Experimentally, HgF (I4/mmm) has a formation enthalpy of -485 kJ/mol for Hg2F2 (298 K). Within BEEF-vdW, with its ensemble's spread, dimercury difluoride in #139 is found to have a formation energy of -1.20 eV/atom.

When MgS (Fm-3m) is measured, the bulk modulus is 78.9 GPa (powder, high-pressure equation of state). niningerite (magnesium monosulfide) was studied in revTPSS, where its bulk modulus equals 77 GPa.

cubic antiperovskite MgNi3C was studied in r²SCAN0, where its spin moment of Ni equals 0.27 μB.

In the lab, MgAl2O4 (Fd-3m) shows a C44 of 153 GPa (298 K). MgAl2O4 spinel in Fd-3m was studied in BLYP, where its elastic constant C33 equals 252 GPa, its elastic constant C44 equals 143 GPa and its elastic constant C66 equals 143 GPa.

As measured, Nb2SnC (P63/mmc) has a = 3.238 Å (powder, X-ray diffraction). Within optB88-vdW, niobium tin carbide MAX phase in #194 is found to have a lattice constant a of 3.282 Å and a lattice constant c of 13.792 Å.

In the lab, TiCl4 (P21/c) shows a volume of 29.62 Å³/atom (150 K, diffraction). Within PBE0, titanic chloride in #14 is found to have a volume of 41.2 Å³/atom.

When CoPt3 (Pm-3m) is measured, the ordered moment is 1.64 μB (for Co, polarized neutron diffraction) and the ordered moment is 0.26 μB (for Pt, polarized neutron diffraction). CoPt3 in #221 was studied in AM05, where its spin moment of Co equals 1.92 μB and its spin moment of Pt equals 0.31 μB.

α-niobium(IV) oxide was studied in HSE06+D3, where its calculated least direct gap equals 1.59 eV.

Experiment gives CdSnP2 (I-42d) an electronic permittivity of 10 (chalcopyrite). chalcopyrite cadmium tin diphosphide was studied in PBE0, where its electronic permittivity equals 9.45.

Within BEEF-vdW, BaV6O11 in P63/mmc is found to have a lattice constant a of 5.860 Å and a lattice constant c of 13.382 Å.

As measured, NbCo3 (phase not stated) has a formation enthalpy of -14.1 kcal/mol (298 K). NbCo3 in #186 was studied in revPBE+D3, where its formation energy equals -0.12 eV/atom.

In the lab, RbSn2Br5 (I4/mcm) shows an optical gap of 3.2 eV (powder, optical spectroscopy). Within G0W0 from r²SCAN, plus r²SCAN's shift by spin-orbit coupling, RbSn2Br5 in #140 (r2SCAN+rVV10 optimized structure) is found to have a calculated least direct gap of 4.07 eV.

Within r²SCAN+rVV10, skutterudite CeRu4P12 is found to have a formation energy of -0.79 eV/atom.

When Ag5SbS4 (Cmc21) is measured, the band gap is 1.6 eV (stephanite). stephanite (Ag5SbS4) was studied in PBE0, where its calculated least direct gap equals 2.25 eV.

In experiments on MnSiO3 (P21/c), the volume is 11.39 Å³/atom (diffraction). MnSiO3 in P21/c was studied in GGA-PBE, where its volume equals 12.2 Å³/atom.

Mg48Si34O85(OH)62 in #6 was studied in revPBE+D3, Reuss's bound, as under hydrostatic pressure, where its bulk modulus equals 63 GPa.

In experiments on Mn3Ta2O8 (I41/a), a = 11.213, c = 9.772 Å (100 K, diffraction). Mn3Ta2O8 in #88 was studied in r²SCAN+U, where its lattice constant a equals 11.274 Å and its lattice constant c equals 9.830 Å.

scheelite lithium gadolinium tetrafluoride was studied in LDA (remark: of the electrons alone, at long wavelengths), where its refractive index equals 1.59 and its birefringence equals 0.0488.

Experiment gives KIO4 (I41/a) a formation enthalpy of -467.2 kJ/mol (298 K). Within HSEsol, KIO4 in I41/a is found to have a formation energy of -0.67 eV/atom.

Measurements on Ba5Ta4O15 (P-3m1) find a static permittivity of 30 (ceramic, microwave frequency). hexagonal perovskite Ba5Ta4O15 was studied in r²SCAN+D3, where its static dielectric constant equals 35.5.

tolbachite (copper dichloride) was studied in r²SCANh, where its calculated least direct gap equals 2.45 eV.

Experiment gives Bi7O5F11 (C2) a = 13.524, b = 5.529, c = 9.189 Å (293 K, powder X-ray diffraction, on the paper's own axes). Bi7O5F11 in #5 was studied in LDA, where its lattice constant a equals 13.263 Å, its lattice constant b equals 5.443 Å, its lattice constant c equals 9.036 Å and its cell angle β equals 95.64 degrees.

rock-salt strontium monoselenide in #225 was studied in r²SCAN, where its isotropic Poisson's ratio equals 0.227, its elastic constant C12 equals 15.5 GPa, its elastic constant C13 equals 15.5 GPa, its elastic constant C44 equals 23.1 GPa and its elastic constant C66 equals 23.1 GPa.

Bi6Cu3S10I in #62 was studied in r²SCAN+rVV10, corrected for spin-orbit coupling, where its formation energy equals -0.32 eV/atom.

Within AM05, ScAlO3 perovskite in Pnma is found to have a calculated least direct gap of 4.83 eV.

As measured, LiTaO3 (R3c) has a band gap of 4.8 eV. ferroelectric LiTaO3 in R3c (on the r2SCAN structure) was studied in G0W0 and the Bethe-Salpeter equation, for the lowest exciton, which may be dark or indirect, where its calculated optical gap equals 5.24 eV.

Within GGA-PBEsol, Pb4FeSb6S14 in #14 is found to have a spin moment of Fe of 0.00 μB.

When AlN (F-43m) is measured, the zone-centre TO phonon is 655 cm⁻¹ (zincblende). cubic aluminium nitride in #216 was studied in HSE, where its TO phonon at Γ equals 665 cm⁻¹.

Experimentally, CsPb2Br5 (I4/mcm) has an optical gap of 3.4 eV (tetragonal layered, single crystal, UV-vis absorption). tetragonal CsPb2Br5 was studied in r²SCAN0, where its calculated band gap equals 4.86 eV.

Experiment gives NiS (R3m) a formation enthalpy of -82 kJ/mol, or -0.425 eV/atom (millerite, 298.15 K). millerite (nickel sulphide) in #160 was studied in optB86b-vdW, where its formation energy equals -0.44 eV/atom.

In the lab, Ca2Ta2O7 (Fd-3m) shows a volume of 12.67 Å³/atom (diffraction). Within PBE0, 7M-calcium pyrotantalate is found to have a volume of 12.9 Å³/atom.

In experiments on LiGaSe2 (Pna21), a = 6.832, b = 8.237, c = 6.535 Å (diffraction, on the paper's own axes). Within GGA-PBE, lithium selenogallate in #33 is found to have a lattice constant a of 6.958 Å, a lattice constant b of 8.343 Å and a lattice constant c of 6.658 Å.